{"formula": "Zr2CoNi", "sg": "P2_1/m", "case": "external pressure of 12 GPa", "xc": "DFT-PBEsol", "volume [Å³ per atom]": 14.8}
{"formula": "K2CdGeCl6", "sg": "R3", "xc": "AM05", "volume [Å³ per atom]": 27.6}
{"formula": "L12 TiIr3", "sg": "Pm-3m", "xc": "HSE12s", "volume [Å³ per atom]": 14.0, "measured": "volume 14.21 Å³/atom (diffraction)"}
{"formula": "ordered Cd0.2Zn0.8Se0.4Te0.6", "sg": "R3m", "xc": "DFT-r2SCAN", "volume [Å³ per atom]": 27.4}
{"formula": "Bi2O2Se", "sg": "I4/mmm", "case": "external pressure of 10 GPa", "xc": "OFR2", "volume [Å³ per atom]": 16.7, "measured": "Bi2O2Se (I4/mmm) at ambient pressure: volume 18.49 Å³/atom (diffraction)"}
{"formula": "ordered Mo0.25W0.75O3", "sg": "P1", "xc": "PET-OMat-S (machine-learned potential)", "volume [Å³ per atom]": 14.2}
{"formula": "HfPd", "sg": "P4/nmm", "xc": "DFT-PBEsol", "volume [Å³ per atom]": 17.7}
{"formula": "Cu3Au-type Au3Li", "xc": "DFT-PBEsol", "volume [Å³ per atom]": 15.8, "measured": "volume 15.68 Å³/atom (diffraction)"}
{"formula": "Na4BaAs2", "sg": "R-3m", "xc": "r2SCAN+D4", "volume [Å³ per atom]": 26.8}
{"formula": "HfPt3S8", "sg": "P-3m1", "case": "(0001) biaxial strain, ε = +3%", "xc": "r2SCAN+D3(BJ)", "volume [Å³ per atom]": 19.8}
{"formula": "LaAl", "sg": "P2_1/m", "xc": "DFT-PBEsol", "volume [Å³ per atom]": 28.2}
{"formula": "YSCl", "sg": "Pmmn", "xc": "optPBE-vdW", "volume [Å³ per atom]": 27.3}
{"formula": "Sn3PbSi2", "sg": "Imm2", "case": "+3.6% biaxial strain in the (100) plane", "xc": "BEEF-vdW", "volume [Å³ per atom]": 33.8}
{"formula": "HfTiSi", "sg": "P4/nmm", "case": "uniaxial [110] strain of +2.4%", "xc": "r2SCAN+SOC", "volume [Å³ per atom]": 17.3}
{"formula": "cubic CeO2", "xc": "LAK", "volume [Å³ per atom]": 13.8, "measured": "volume 13.18 Å³/atom (298 K, diffraction)"}
{"formula": "Al3BP3Sb", "sg": "P3m1", "xc": "DFT-PBEsol", "volume [Å³ per atom]": 19.9}
{"formula": "TiWB2", "sg": "Amm2", "xc": "DFT-r2SCAN", "volume [Å³ per atom]": 10.2}
{"formula": "ordered SnS0.5Se0.5Te", "sg": "Pm", "xc": "HSE06+D3(BJ)", "volume [Å³ per atom]": 26.5}
{"formula": "Na3Ba2CaP2Sb", "sg": "Amm2", "xc": "DFT-PBEsol", "volume [Å³ per atom]": 27.6}
{"formula": "RuRhAl", "sg": "Cmcm", "xc": "DFT-HSE06", "volume [Å³ per atom]": 13.7}
{"formula": "ZrNbGe2Sb2", "sg": "P4mm", "case": "-2% biaxial strain in the (001) plane", "xc": "DFT (LDA)", "volume [Å³ per atom]": 18.8}
{"formula": "InAl2P2As", "sg": "I-4m2", "xc": "SG4", "volume [Å³ per atom]": 22.6}
{"formula": "Au3BiS4", "sg": "I-42m", "xc": "DFT (LDA)", "volume [Å³ per atom]": 23.3}
{"formula": "ordered Ba0.5Sr0.5SbO2Cl", "sg": "Amm2", "xc": "DFT-PBEsol", "volume [Å³ per atom]": 19.4}
{"formula": "Cs4Au2BiSb", "sg": "Amm2", "xc": "DFT-HSE06", "volume [Å³ per atom]": 44.2}
{"formula": "Sn3Ge2SiN8", "sg": "R3m", "xc": "DFT-PBEsol", "volume [Å³ per atom]": 11.2}
{"formula": "ScZrNi4Ga2", "sg": "P-6m2", "xc": "DFT-PBEsol", "volume [Å³ per atom]": 14.1}
{"formula": "WNbRuNi", "sg": "P-1", "xc": "DFT-r2SCAN", "volume [Å³ per atom]": 14.3}
{"formula": "MgO", "sg": "Fm-3m", "case": "+2.25% uniaxial strain along [111]", "xc": "optPBE-vdW", "volume [Å³ per atom]": 9.7, "measured": "unstrained MgO (Fm-3m): volume 9.33 Å³/atom (diffraction)"}
{"formula": "AgTaO3", "sg": "Pm-3m", "xc": "DFT-r2SCAN", "volume [Å³ per atom]": 12.4, "measured": "AgTaO3 (R3c): volume 12.10 Å³/atom (diffraction)"}
{"formula": "LaRu2SiAs", "sg": "I4mm", "xc": "DFT-r2SCAN", "volume [Å³ per atom]": 18.2}
{"formula": "CuSi2P3", "sg": "Imm2", "case": "at 6 GPa", "xc": "DFT-r2SCAN", "volume [Å³ per atom]": 16.9}